{"compound": "Ti2Sn", "space_group": "P63/mmc", "system": "at 2.5 GPa", "method": "DFT (PBEsol)", "volume per atom [Å3/atom]": 17.3, "experiment": "Ti2Sn (P63/mmc) at ambient pressure: volume = 17.81 Å³/atom (diffraction)"}